Computed values

## GeSeSnTe (space group Amm2, #38), -0.75% (001) biaxial strain
DFT-PBEsol results
energy relative to the unstrained cell: 1.616 meV/atom
mean in-plane stress, positive in tension: -1.214 GPa

## CaH2O2 (space group P-3m1, #164), -1.5% (0001) biaxial strain
PBE+D3(BJ) results
strain normal to the (0001) plane: 0.746 %

## lutetium niobium oxide LuNbO4 (space group P-4m2, #115)
DFT-PBEsol results
theoretical smallest direct gap: 1.968 eV

## WMo2N3 (space group C2/m), C2/m order with 33% unlike pairs
DFT-r2SCAN results
density of states within about 0.4 eV of the Fermi level: 0.445 states/eV per atom

## indium aluminum antimonide In3AlSb4 (space group Cm, #8)
DFT-PBEsol results
energy relative to the Cm order with 42% unlike pairs: 4.690 meV/atom

## YScN2 (space group P4/mmm)
WC results
volume: 13 Å³/atom

## anatase TiO2 (space group I41/amd), -2% uniaxial strain along [110]
GFN1-xTB (tight binding) results
remark: without LO-TO splitting
top optical phonon: 569 cm-1
expt.: unstrained TiO2 (anatase, I41/amd): highest zone-centre phonon 639 cm⁻¹ (powder, Raman)

## Ba2BiTaO6 (space group Pmm2)
vdW-DF-C09 results
remark: doubtful: it includes the strain energy of another functional's geometry
energy of formation: -2.7 eV/atom

## B27 SiTi, +0.75% (001) biaxial strain
DFT-r2SCAN results
longest distance from Si to its first shell of neighbours: 2.761 Å
strain normal to the (001) plane: -0.369 %

## AgAsCs2I6 (space group Fm-3m, #225), under an applied pressure of 2 GPa
WC results
volume: 37 Å³/atom

## S3SeTi2, nanosheet, uniaxial strain ε_xx = -1%, x ∥ shortest lattice vector
DFT-r2SCAN results
electron affinity: 5.8 eV

## hafnium zirconium selenide HfZr3Se8 (space group P-3m1, #164), +1.6% (0001) biaxial strain, out-of-plane dimension fixed
PET-OMat-S+D3(BJ) (machine-learned potential) results
lowest optical phonon at the zone centre (negative if imaginary): 61.13 cm⁻¹